- trippkeite CuAs<sub>2</sub>O<sub>4</sub>: r2SCAN+U+rVV10 maximum local magnetic moment 0.72 μB, net magnetization 0.12 T, energy of the lowest non-ferromagnetic order relative to the ferromagnetic state 1 meV per magnetic atom; vs experiment: saturation moment per atom = 0.15 μB (tetragonal trippkeite (schafarzikite type), 1.85 K, SQUID magnetization)
- Cu<sub>2</sub>NiO<sub>3</sub> (Cmmm): r2SCAN+U maximum local magnetic moment 1.60 μB, net magnetization 0.00 T, energy of the lowest non-ferromagnetic order relative to the ferromagnetic state -98 meV per magnetic atom
- PrZn<sub>3</sub>MnN<sub>4</sub> (I4/m): r²SCAN (remark: 4f moments left out) maximum local magnetic moment 3.24 μB, net magnetization 0.42 T, unsigned degree of spin polarisation at E<sub>F</sub> 71 %, energy of the lowest non-ferromagnetic order relative to the ferromagnetic state 6 meV per magnetic atom
- Ag<sub>3</sub>PdGaO<sub>4</sub> (P31m): r²SCAN (remark: the magnetic order is undecided) maximum local magnetic moment 0.38 μB, net magnetization 0.03 T, unsigned degree of spin polarisation at E<sub>F</sub> 39 %, energy of the lowest non-ferromagnetic order relative to the ferromagnetic state 0.0 meV per magnetic atom
- Mn<sub>2</sub>ZnSn (Cmcm): r2SCAN+rVV10 maximum local magnetic moment 3.81 μB, net magnetization 0.00 T, unsigned degree of spin polarisation at E<sub>F</sub> 0.00 %, energy of the lowest non-ferromagnetic order relative to the ferromagnetic state -33 meV per magnetic atom
- Zn<sub>2</sub>CoMnO<sub>4</sub> (P3m1): r2SCAN+U maximum local magnetic moment 3.96 μB, net magnetization 0.00 T, energy of the lowest non-ferromagnetic order relative to the ferromagnetic state -100 meV per magnetic atom
- LaVMn2 (P4/nmm): r²SCAN (remark: the magnetic order is undecided) maximum local magnetic moment 3.55 μB, net magnetization 0.16 T, unsigned degree of spin polarisation at E<sub>F</sub> 10 %
- WFeSi (Pnma): r²SCAN maximum local magnetic moment 2.08 μB, net magnetization 0.00 T, unsigned degree of spin polarisation at E<sub>F</sub> 0.00 %, energy of the lowest non-ferromagnetic order relative to the ferromagnetic state -45 meV per magnetic atom
- GdAlO<sub>2</sub> (P4/mmm): r²SCAN (remark: the magnetic order is undecided) maximum local magnetic moment 7.23 μB, net magnetization 0.97 T, unsigned degree of spin polarisation at E<sub>F</sub> 78 %, energy of the lowest non-ferromagnetic order relative to the ferromagnetic state -4 meV per magnetic atom
- Li<sub>2</sub>CaTi<sub>3</sub>Sb<sub>2</sub>Te<sub>3</sub> (R3m): r²SCAN maximum local magnetic moment 1.25 μB, net magnetization 0.00 T, unsigned degree of spin polarisation at E<sub>F</sub> 0.00 %, energy of the lowest non-ferromagnetic order relative to the ferromagnetic state -72 meV per magnetic atom
- CoFeSc<sub>2</sub>GaO<sub>7</sub> (Pmma): r2SCAN+U maximum local magnetic moment 3.79 μB, energy of the lowest non-ferromagnetic order relative to the ferromagnetic state -125 meV per magnetic atom
- LuMoO3 (Cmcm): r²SCAN (remark: the magnetic order is undecided) maximum local magnetic moment 0.19 μB, net magnetization 0.00 T, energy of the lowest non-ferromagnetic order relative to the ferromagnetic state -2 meV per magnetic atom
- FeCN3H6S2 (C2/m): r2SCAN+rVV10 maximum local magnetic moment 3.27 μB, net magnetization 0.00 T, energy of the lowest non-ferromagnetic order relative to the ferromagnetic state -604 meV per magnetic atom
- Ag<sub>2</sub>BeF<sub>6</sub> (P2/c): r²SCAN maximum local magnetic moment 0.57 μB, net magnetization 0.00 T, energy of the lowest non-ferromagnetic order relative to the ferromagnetic state -17 meV per magnetic atom
- OsNbO4 (Pca21): r²SCAN maximum local magnetic moment 0.39 μB, net magnetization 0.00 T, energy of the lowest non-ferromagnetic order relative to the ferromagnetic state -58 meV per magnetic atom
- LaYIrO<sub>5</sub> (C2/m): HSE (remark: the magnetic order is undecided) maximum local magnetic moment 1.03 μB, net magnetization 0.00 T
- HgWI<sub>6</sub> (P4<sub>2</sub>/mcm): r2SCAN+rVV10 maximum local magnetic moment 0.52 μB, net magnetization 0.01 T, unsigned degree of spin polarisation at E<sub>F</sub> 53 %, energy of the lowest non-ferromagnetic order relative to the ferromagnetic state 7 meV per magnetic atom
- CuZnCoFeS<sub>4</sub> (P2): r2SCAN+rVV10 maximum local magnetic moment 3.45 μB, net magnetization 0.00 T, energy of the lowest non-ferromagnetic order relative to the ferromagnetic state -286 meV per magnetic atom
- Cu<sub>2</sub>TcO<sub>3</sub> (P6<sub>3</sub>/mcm): r2SCAN+U maximum local magnetic moment 1.73 μB, net magnetization 0.00 T, energy of the lowest non-ferromagnetic order relative to the ferromagnetic state -11 meV per magnetic atom
- NiFeHTeO<sub>6</sub> (P2<sub>1</sub>): r2SCANh maximum local magnetic moment 3.97 μB, net magnetization 0.00 T, energy of the lowest non-ferromagnetic order relative to the ferromagnetic state -48 meV per magnetic atom
- Sr<sub>3</sub>WCr<sub>2</sub>MnCu<sub>2</sub> (P-3m1): r²SCAN maximum local magnetic moment 3.92 μB, net magnetization 0.00 T, unsigned degree of spin polarisation at E<sub>F</sub> 0.00 %
- LaCo<sub>2</sub>Cu<sub>3</sub> (P6/mmm): r²SCAN maximum local magnetic moment 1.56 μB, net magnetization 0.00 T, unsigned degree of spin polarisation at E<sub>F</sub> 0.00 %, energy of the lowest non-ferromagnetic order relative to the ferromagnetic state -33 meV per magnetic atom
- Zn2CoF6 (P42/mnm): r2SCAN+U (remark: the magnetic order is undecided) maximum local magnetic moment 2.64 μB, net magnetization 0.00 T, energy of the lowest non-ferromagnetic order relative to the ferromagnetic state 0.0 meV per magnetic atom
- V4CrGa3 (P4/mmm): r²SCAN maximum local magnetic moment 2.09 μB, net magnetization 0.00 T, unsigned degree of spin polarisation at E<sub>F</sub> 0.00 %
- CuAu<sub>2</sub>TiSe<sub>4</sub> (R-3m): r2SCAN+rVV10 (remark: the magnetic order is undecided) maximum local magnetic moment 0.33 μB, net magnetization 0.02 T, unsigned degree of spin polarisation at E<sub>F</sub> 24 %, energy of the lowest non-ferromagnetic order relative to the ferromagnetic state 0.0 meV per magnetic atom
- Ti₂MnNiN₄ (Cmmm): r²SCAN maximum local magnetic moment 3.14 μB, net magnetization 0.00 T, unsigned degree of spin polarisation at E<sub>F</sub> 0.00 %, energy of the lowest non-ferromagnetic order relative to the ferromagnetic state -115 meV per magnetic atom
- V<sub>2</sub>RuAg (Cmmm): r²SCAN maximum local magnetic moment 1.32 μB, net magnetization 0.00 T, unsigned degree of spin polarisation at E<sub>F</sub> 0.00 %, energy of the lowest non-ferromagnetic order relative to the ferromagnetic state -35 meV per magnetic atom
- Ru₂NdO₅ (Pnma): HSE (remark: 4f moments left out) maximum local magnetic moment 1.12 μB, net magnetization 0.00 T, energy of the lowest non-ferromagnetic order relative to the ferromagnetic state -48 meV per magnetic atom
- Tb<sub>6</sub>OsO<sub>12</sub> (R-3): r²SCAN (remark: 4f moments left out; the magnetic order is undecided) maximum local magnetic moment 0.91 μB, net magnetization 0.09 T, energy of the lowest non-ferromagnetic order relative to the ferromagnetic state 0.0 meV per magnetic atom
- Sr2MnMoO6 (P21/c): r2SCAN+U maximum local magnetic moment 4.16 μB, net magnetization 0.00 T, energy of the lowest non-ferromagnetic order relative to the ferromagnetic state -14 meV per magnetic atom; vs experiment: ordered moment = 4.17 μB (for Mn, 1.8 K, neutron powder diffraction)
- BaMnAs (P4/nmm): r²SCAN maximum local magnetic moment 3.90 μB, net magnetization 0.00 T, unsigned degree of spin polarisation at E<sub>F</sub> 0.00 %, energy of the lowest non-ferromagnetic order relative to the ferromagnetic state -212 meV per magnetic atom
- InV<sub>3</sub>O<sub>8</sub> (C2): r2SCAN+U maximum local magnetic moment 1.48 μB, net magnetization 0.00 T, energy of the lowest non-ferromagnetic order relative to the ferromagnetic state -5 meV per magnetic atom